{"formula": "F5 Hg3 O1 Ta1", "sg": "P1", "xc": "r²SCAN+D4", "volume [Å³ per atom]": 17.9}
{"formula": "Au1 K1 S1", "sg": "Pmma", "xc": "DFT (r2SCAN)", "volume [Å³ per atom]": 27.9, "observed": "Au1 K1 S1 (Cmcm): volume 26.89 Å³/atom (diffraction)"}
{"formula": "Hf1 La1 O6 Sb1", "sg": "P312", "xc": "hybrid DFT (HSE06)", "volume [Å³ per atom]": 14.4}
{"formula": "MoO2Br2", "sg": "Cc", "xc": "r²SCAN+rVV10", "volume [Å³ per atom]": 22.4}
{"formula": "N2 Se1 Zr2", "sg": "P3̄m1", "xc": "r²SCAN+rVV10", "volume [Å³ per atom]": 15.2}
{"formula": "H1 Mo1 O3", "sg": "P1", "xc": "r²SCAN+rVV10", "volume [Å³ per atom]": 10.4}
{"formula": "Lu1 N6", "sg": "P6₃/m", "xc": "DFT (r2SCAN)", "volume [Å³ per atom]": 15.4}
{"formula": "monoclinic Rb₂KLuF₆", "xc": "DFT (r2SCAN)", "volume [Å³ per atom]": 19.3}
{"formula": "Hg2 I1 In1 Se3", "sg": "P2₁", "xc": "r²SCAN+rVV10", "volume [Å³ per atom]": 30.6}
{"formula": "As1 Nb1 Si1", "sg": "P4/nmm", "xc": "DFT (r2SCAN)", "volume [Å³ per atom]": 16.2, "observed": "volume 16.04 Å³/atom (diffraction)"}
{"formula": "KNaAs2Te4", "sg": "P1", "xc": "r²SCAN+rVV10", "volume [Å³ per atom]": 35.0}
{"formula": "B16 Ca1 Ho3 Ni4", "sg": "I4mm", "xc": "DFT (PBEsol)", "volume [Å³ per atom]": 9.8}
{"formula": "In2 K1 Li1 Sb2", "sg": "P3m1", "xc": "DFT (r2SCAN)", "volume [Å³ per atom]": 31.4}
{"formula": "B2 Li1 Ru2", "sg": "I4₁/amd", "xc": "DFT (r2SCAN)", "volume [Å³ per atom]": 9.9}
{"formula": "Cl9 Ge3 K1 Rb2", "sg": "P3c1", "xc": "r²SCAN+rVV10", "volume [Å³ per atom]": 29.3}
{"formula": "Br4 Ca1 Sc2 Te2", "sg": "C2/m", "xc": "DFT (r2SCAN)", "volume [Å³ per atom]": 32.9}